Calculated properties

KLiBaZnF6 (space group F-43m, no. 216) by Boltzmann equation in r2SCAN → Wigner coherence term as a fraction of the total lattice thermal conductivity at 300 K (r2SCAN, Boltzmann transport) 26.00 %, κ_L anisotropy (max/min) at 300 K from the r²SCAN phonon BTE 1.00, lowest directional κ_L at 300 K (r2SCAN, phonon BTE) 1.87 W/m-K, mean phonon Γ/ω at 300 K (r2SCAN BTE) 6.50 %, r2SCAN direction-averaged lattice thermal conductivity κ_L at 300 K 1.87 W/m-K
zinc-blende GaN by Boltzmann equation in r2SCAN → Wigner coherence term as a fraction of the total lattice thermal conductivity at 300 K (r2SCAN, Boltzmann transport) 1.00 %, κ_L anisotropy (max/min) at 300 K from the r²SCAN phonon BTE 1.00, lowest directional κ_L at 300 K (r2SCAN, phonon BTE) 224.07 W/m-K, mean phonon Γ/ω at 300 K (r2SCAN BTE) 0.20 %, r2SCAN direction-averaged lattice thermal conductivity κ_L at 300 K 224.07 W/m-K; vs experiment: GaN (P63mc): thermal conductivity = 230 W/(m K) (295 K)
Ba2Fe2OS2F2 (space group I4/mmm, no. 139) by Boltzmann equation in r2SCAN → Wigner coherence term as a fraction of the total lattice thermal conductivity at 300 K (r2SCAN, Boltzmann transport) 6.90 %, mean phonon Γ/ω at 300 K (r2SCAN BTE) 3.61 %
Hf3SnO8 (space group P2, no. 3) by Boltzmann equation in r2SCAN → Wigner coherence term as a fraction of the total lattice thermal conductivity at 300 K (r2SCAN, Boltzmann transport) 2.69 %, κ_L anisotropy (max/min) at 300 K from the r²SCAN phonon BTE 1.55, lowest directional κ_L at 300 K (r2SCAN, phonon BTE) 8.49 W/m-K, mean phonon Γ/ω at 300 K (r2SCAN BTE) 1.28 %, orientation-averaged phonon thermal conductivity at 300 K from r²SCAN Boltzmann transport calculations 11.41 W/m-K, direction-averaged κ_L (r2SCAN, 300 K, 20 nm grains) 4.23 W/m-K
Mg2ZnBN3 (space group P6_3/mmc, no. 194) by Boltzmann equation in r2SCAN → Wigner coherence term as a fraction of the total lattice thermal conductivity at 300 K (r2SCAN, Boltzmann transport) 0.61 %, κ_L anisotropy (max/min) at 300 K from the r²SCAN phonon BTE 2.31, lowest directional κ_L at 300 K (r2SCAN, phonon BTE) 16.61 W/m-K, mean phonon Γ/ω at 300 K (r2SCAN BTE) 0.56 %, orientation-averaged phonon thermal conductivity at 300 K from r²SCAN Boltzmann transport calculations 31.08 W/m-K
ZnTeO4 (space group P2/c, no. 13) by Boltzmann equation in r2SCAN → Wigner coherence term as a fraction of the total lattice thermal conductivity at 300 K (r2SCAN, Boltzmann transport) 4.64 %, κ_L anisotropy (max/min) at 300 K from the r²SCAN phonon BTE 1.50, lowest directional κ_L at 300 K (r2SCAN, phonon BTE) 5.39 W/m-K, mean phonon Γ/ω at 300 K (r2SCAN BTE) 1.69 %, orientation-averaged phonon thermal conductivity at 300 K from r²SCAN Boltzmann transport calculations 6.29 W/m-K
ordered GeSe0.25S0.75 (space group P-1, no. 2) by Boltzmann equation in r2SCAN+rVV10 → Wigner coherence term as a fraction of the total lattice thermal conductivity at 300 K (r2SCAN, Boltzmann transport) 4.17 %, κ_L anisotropy (max/min) at 300 K from the r²SCAN phonon BTE 5.81, lowest directional κ_L at 300 K (r2SCAN, phonon BTE) 1.30 W/m-K, mean phonon Γ/ω at 300 K (r2SCAN BTE) 1.22 %, orientation-averaged phonon thermal conductivity at 300 K from r²SCAN Boltzmann transport calculations 4.06 W/m-K
spinel ZnGa2O4 by Boltzmann equation in r2SCAN → Wigner coherence term as a fraction of the total lattice thermal conductivity at 300 K (r2SCAN, Boltzmann transport) 3.30 %, κ_L anisotropy (max/min) at 300 K from the r²SCAN phonon BTE 1.00, lowest directional κ_L at 300 K (r2SCAN, phonon BTE) 23.68 W/m-K, average frequency-normalised phonon broadening at 300 K at the r2SCAN level 1.5 %, r2SCAN direction-averaged lattice thermal conductivity κ_L at 300 K 23.68 W/m-K; vs experiment: thermal conductivity = 22.1 W/(m K) (single crystal, 295 K, laser flash diffusivity)